First-principles data

With r2SCAN meta-GGA, we obtain for Fe₂SiTi [Fm3̄m] a shear modulus of 171 GPa and a Young's modulus of 419 GPa. With r2SCAN meta-GGA, we obtain for RbNaLi3Br5 [P21] a magnetic moment of 0.0 μB/atom. With HSE06 hybrid DFT, we obtain for CsCuSe₃ [C2/c] a calculated band gap of 1.1 eV. With r2SCAN+rVV10, we obtain for ClIPd [Pc] a formation energy of -0.5 eV/atom. With r2SCAN+rVV10, we obtain for tetragonal YNbO4 [I41/a] a formation energy of -3.5 eV/atom. With r2SCAN meta-GGA, we obtain for I₂KTl [P6̄m2] a volume of 55 Å³/atom. With r2SCAN meta-GGA, we obtain for O₁₂Si₅Te [C2] a formation energy of -2.6 eV/atom. Calculations on BaBr₂ClCs [Pnma] with DFT (PBE) yield a formation energy of -2.2 eV/atom. Calculations on perovskite NaO₃U with r2SCAN+U yield a shear modulus of 58.3 GPa. Calculations on F₆InSc [Fm3̄m] with r2SCAN0 yield a calculated least direct gap of 9.79 eV, a density of 3.39 g/cm³ and an energy above competing phases of 2 meV/atom. With HSE06+D3, we obtain for Bi₂S₂Se₂Sr [R3̄m] a volume of 27 Å³/atom. Calculations on LaFeSi [P4/nmm] with r2SCAN+rVV10 yield a density of 6.06 g/cm³, an energy above competing phases of 67 meV/atom, a cohesive energy of 5.14 eV/atom and a states at Fermi level of 0.73 per eV per atom. Calculations on ordered CaSe₀.₂₅S₀.₇₅ [P2/c] with r2SCAN+rVV10 yield a volume of 24 Å³/atom. With r2SCAN+U, we obtain for CuF₇KMn [Imma] a density of 3.43 g/cm³ and an energy above competing phases of 15 meV/atom. Calculations on Na2CuP4O12 [C2/c] with r2SCAN meta-GGA (remark: the magnetic order is undecided) yield a magnetic moment of 0.1 μB/atom. Calculations on Al₂B₂Na₂O₇ [P312] with r2SCAN+rVV10 yield a formation energy of -2.8 eV/atom. Calculations on GeScY [P4/nmm] with DFT (PBE) yield a volume of 23 Å³/atom. Calculations on Hf₆Ni₁₄Si₉ [Fm3̄m] with r2SCAN meta-GGA yield a volume of 13 Å³/atom. With r2SCAN+rVV10, we obtain for BeH₅K₃ [Pnma] a magnetic moment of 0.0 μB/atom. With r2SCAN meta-GGA, we obtain for NaFe2O4 [P2/m] a formation energy of -1.6 eV/atom. Calculations on four-layer hexagonal BaO₃Ru with DFT (PBE) yield a formation energy of -1.8 eV/atom. Calculations on Au₅Ca₆P₇ [P6̄2m] with r2SCAN meta-GGA yield a volume of 21 Å³/atom. Calculations on CsLu₂O₄Rb [P6₃/mmc] with HSE06 hybrid DFT yield a calculated least direct gap of 4.62 eV, a density of 7.70 g/cm³ and an energy above competing phases of 7 meV/atom. With r2SCAN meta-GGA, we obtain for Sr3Fe2O7 [Cmcm] a volume of 12 Å³/atom. As measured, Sr3Fe2O7 (P4/mmm) has a volume of 12.60 Å³/atom (diffraction).